Computed values

| Crystal | Symmetry | experiment | Theory | Remark | Result |
|---|---|---|---|---|---|
| β-TeI | - | volume 37.97 Å³/atom (diffraction) | optB86b-vdW | - | atomic volume 38.8 Å³/atom |
| Pb2VO4 | I4/mmm | - | r²SCAN | the magnetic order is undecided | magnetic moment 0.00 μB per atom |
| SbAs3TeS5 | P21 | - | r2SCAN+D4 | - | calculated density 4.02 g/cm³ |
| Lu2MnO2I4 | P-4m2 | - | r2SCAN+rVV10 | - | calculated density 6.49 g/cm³; signed distance to the hull of all other phases (positive above) 37 meV per atom; E_coh per atom 4.88 eV atom⁻¹ |
| Yb2Al3Sn3 | Cmmm | - | r²SCAN | - | calculated density 7.44 g/cm³; DOS(E_F) 0.48 per eV per atom |
| HfZrO4 | P21 | - | r²SCAN | - | atomic volume 11.7 Å³/atom |
| CsTaSe3 | Cmc2_1 | - | HSE | - | calculated minimum direct band gap 0.46 eV |
| KNi3P2 | P-3m1 | - | DFT-LDA | - | calculated density 5.09 g/cm³; DOS(E_F) 0.32 per eV per atom |
| Si(OH)4 | I4_1/a | - | r²SCAN | - | ε_∞ (r2SCAN) 2.28 |
| K2AgBi | Cmcm | - | r²SCAN | - | calculated density 4.58 g/cm³; signed distance to the hull of all other phases (positive above) -25 meV per atom; E_coh per atom 2.14 eV atom⁻¹ |
| Mn2Pt5Zn | P4/mmm | - | r²SCAN | - | maximum magnetic moment on an individual atom 3.97 Bohr magnetons; μ_0M 0.00 T; absolute spin polarisation at the Fermi level 0.0 %; energetic preference for ferromagnetism over the lowest-lying alternative ordering -220 meV per magnetic atom |
| Li3GdCl6 | C2 | - | r2SCAN+rVV10 | the magnetic order is undecided | magnetic moment 0.70 μB per atom |
| CoMnS2 | I-42d | - | r2SCAN+rVV10 | - | exchange splitting of the conduction band minimum 0.56 eV |
| La2Ni2SbP | Pmmn | - | GGA-PBE | - | magnetic moment 0.00 μB per atom |
| Fe3SbAs2O12 | P2_1/c | - | r2SCAN+U | - | atomic volume 10.2 Å³/atom |
| YSc4Si3 | P1 | - | GGA-PBE | - | calculated density 3.54 g/cm³; signed distance to the hull of all other phases (positive above) 26 meV per atom; E_coh per atom 5.03 eV atom⁻¹; DOS(E_F) 0.68 per eV per atom |
| CaNi5 | P63mc | - | r²SCAN | - | maximum magnetic moment on an individual atom 0.86 Bohr magnetons; μ_0M 0.39 T; absolute spin polarisation at the Fermi level 60 %; energetic preference for ferromagnetism over the lowest-lying alternative ordering 23 meV per magnetic atom |
| olivine-type Na2BeF4 | - | - | r2SCAN0 | - | formation energy from the elements -3.33 eV atom⁻¹ |
| Co3V2O7(OH)2 | P-3m1 | - | r2SCAN+U | the magnetic order is undecided | maximum magnetic moment on an individual atom 2.58 Bohr magnetons; μ_0M 0.48 T; energetic preference for ferromagnetism over the lowest-lying alternative ordering 0.0 meV per magnetic atom |
| tsumoite (BiTe) | - | formation enthalpy -34 kJ/mol (298 K, EMF of concentration cells) | r²SCAN | - | formation energy from the elements -0.23 eV atom⁻¹ |
| KBaFeH6 | F-43m | - | r²SCAN | - | calculated density 3.24 g/cm³; signed distance to the hull of all other phases (positive above) 23 meV per atom; E_coh per atom 2.72 eV atom⁻¹; DOS(E_F) 0.99 per eV per atom |
| Cs6NaSbTe | P-6 | - | r²SCAN | - | magnetic moment 0.00 μB per atom |
| LaPt4Cd | F-43m | - | r²SCAN | - | formation energy from the elements -0.90 eV atom⁻¹ |
| RbFeTe2 | C2/m | - | r2SCAN linear response | - | linear-response Curie–Weiss temperature Θ_CW -1751 K |
| NeCoF3 | Cmmm | - | r2SCAN+U | - | magnetic moment 0.00 μB per atom |
| La2CuBr | R-3m | - | r²SCAN | - | bulk modulus B_0 35 GPa |
| FeSe | Pnma | - | r²SCAN | - | current spin polarization along the optimal direction 63 %; maximum altermagnetic spin splitting 0.57 eV; average altermagnetic spin splitting 0.069 eV; stabilization energy of the best altermagnetic state over the best non-altermagnetic state 200.4 meV per magnetic atom |
| Rb2NaIrBr6 | P-3m1 | - | r²SCAN | - | atomic volume 33.5 Å³/atom |
| SrCa(CO3)2 | R-3 | - | r²SCAN | - | ε_∞ (r2SCAN) 2.56 |
| Ra2SrMoO6 | C2/m | - | r²SCAN | - | calculated density 7.44 g/cm³; E_coh per atom 5.56 eV atom⁻¹ |
| CaMnO2 | C2/c | - | a study of an altermagnet's splitting in HSE06 (with r2SCAN+U's k-mesh correction) | - | average altermagnetic spin splitting (HSE06) 0.028 eV |
| GdGaF6 | Fm-3m | - | r²SCAN | - | maximum magnetic moment on an individual atom 6.84 Bohr magnetons; μ_0M 0.59 T; energetic preference for ferromagnetism over the lowest-lying alternative ordering 0.0 meV per magnetic atom |